First-principles data

Within r²SCAN, tetragonal Ti4RhAg(001) surface in P4/mmm (remark: on the Ti side of (001), nearest to Ti) is found to have a barrier to splitting adsorbed H2O in r2SCAN of 0.14 eV and a transition-state energy for splitting H2O in r2SCAN of -0.716 eV.

Within the study of adsorption in HSE06 (starting from r2SCAN+rVV10's structures), the (100) surface of Mg5Te4S in I-4m2 is found to have an adsorption energy of CO by HSE06 of -0.40 eV.

Within r²SCAN, tetragonal CuNiPdO4 in P4122 is found to have a calculated band gap of 0.00 eV.

Within PBEsol, the (023) surface of Hf4BN2 in Cmcm is found to have a surface energy of 2.25 J/m2.

La2IrO6 in P21/c was studied in r²SCAN, where its density equals 7.12 g/cm³, its energy above competing phases equals -31 meV/atom and its cohesive energy equals 6.03 eV/atom.

Measurements on MnO2 (rutile, P42/mnm) find an ordered moment of 2.34 μB (for Mn, neutron scattering). Within r2SCAN+U+rVV10, MnO2 in I4/m is found to have a largest atomic moment of 2.58 μB, a magnetisation of 0.00 T and a lead of parallel spins over the best other order of -22 meV per magnetic atom.

Within r²SCAN, hexagonal Hf5NiSn3 in P63/mcm is found to have a net moment of 0.00 μB/atom.

Measurements on LaBr2 (P63/mmc) find a volume of 33.71 Å³/atom (diffraction). Within r2SCAN+rVV10, 2H-lanthanum dibromide in P63/mmc is found to have a volume of 33.5 Å³/atom.

bismutocolumbite (bismuth niobate) was studied in r²SCAN, where its electronic permittivity by r2SCAN equals 5.65.

Within r²SCAN, tetragonal MgGa2GeN4 in I-42m is found to have a mean electron mass of 0.22 m_e.

tetragonal Sc11Ge10(112) surface in I4/mmm was studied in r²SCAN, where its work function equals 3.70 eV.

Sc8OsAg2 in C2/m was studied in r²SCAN, where its density equals 5.38 g/cm³, its energy above competing phases equals -12 meV/atom, its cohesive energy equals 4.43 eV/atom and its states at Fermi level equals 0.29 per eV per atom.

AlB2-type niobium diboride in P6/mmm was studied in r²SCAN, where its volume equals 9.2 Å³/atom.

orthorhombic SrPdIn in Pnma was studied in r2SCAN+rVV10, where its volume equals 24.4 Å³/atom.

Within HSEsol, trigonal NaCaLuF6 in P3 is found to have a calculated band gap of 9.79 eV.

orthorhombic FePd2Se2 in Ibam was studied in r²SCAN, where its density equals 8.49 g/cm³, its energy above competing phases equals 90 meV/atom, its cohesive energy equals 3.84 eV/atom and its states at Fermi level equals 0.47 per eV per atom.

Within r2SCAN+rVV10, arsenopyrite-type RuSbTe is found to have a volume of 22.2 Å³/atom.

rhombohedral Sc6WO12(0001) surface in R-3 was studied in r²SCAN, where its adsorption energy of H2O on a metal or metalloid ion equals -0.84 eV, its adsorption energy of NH3 on a metal or metalloid ion equals -0.81 eV and its adsorption energy of H2O on a metal or metalloid ion less that of NH3 equals -0.03 eV.

Measurements on LaPO4 (P21/c) find a band gap of 8.7 eV. Within G₀W₀@r2SCAN, hexagonal lanthanum phosphate is found to have a calculated band gap by G0W0 of 8.57 eV.

Within r²SCAN, tetragonal Sc5Te in P4/mmm is found to have an energy of formation of -0.38 eV/atom.

Within the study of a defect (r2SCAN, against HSE06's band edges), O vacancy in Bi3(Se2O5)(SeO3)3F in P21 is found to have a defect's formation energy in mid-gap, under the growth that favours it of 1.27 eV.

rhombohedral Na6PdSi2 in R-3m was studied in r²SCAN, where its volume equals 24.0 Å³/atom.

Within r²SCAN, orthorhombic ScNiB4(211) surface in Pbam (remark: on (211), next to Sc) is found to have a barrier to splitting adsorbed H2S in r2SCAN of 0.14 eV and a transition-state energy for splitting H2S in r2SCAN of -0.576 eV.

Within r2SCAN+U, WMo2O6 in P42/mnm is found to have a free energy of adsorbed OH of -0.10 eV, an overpotential of oxygen evolution of 1.26 V, a free energy of the step from OH to O of 0.26 eV and a distance from 1.6 eV of the free energy of the step from OH to O of 1.34 eV.

Within r²SCAN, tetragonal Hf2MoPd(001) surface in P4/mmm is found to have an adsorption energy of H by r2SCAN of -0.74 eV, an adsorption energy of S by r2SCAN of -4.12 eV and an adsorption energy of H less that of S by r2SCAN of 3.37 eV.

Within r2SCAN+rVV10, orthorhombic ScTe2(102) surface in Pnma (remark: may be polar) is found to have a surface energy of 0.47 J/m2.

orthorhombic Lu3TaO7 in C2221 was studied in PBE0, where its calculated least direct gap equals 6.06 eV, its calculated band gap with spin-orbit coupling equals 5.83 eV, its density equals 9.62 g/cm³ and its energy above competing phases equals 10 meV/atom.

Within r²SCAN, orthorhombic Sn3GeO8 in Immm is found to have an electronic permittivity by r2SCAN of 4.15.

The (10-12) surface of LaFeTeO6 in P-31c was studied in r²SCAN, where its ionization energy equals 5.63 eV.

Within an estimate of Ce³⁺'s light (r2SCAN+U ΔSCF and a learned potential's force constants), orthorhombic BaSiN2 in Cmce is found to have an estimated Stokes shift of Ce³⁺ of 0.27 eV and an estimated width of each of Ce³⁺'s two emission bands at 300 K of 208 meV.

Within r²SCAN, orthorhombic LaNi4Pt in Cmmm is found to have a volume of 14.9 Å³/atom.

Within r²SCAN, In4SbTe3 in I4/mmm is found to have a volume of 29.6 Å³/atom.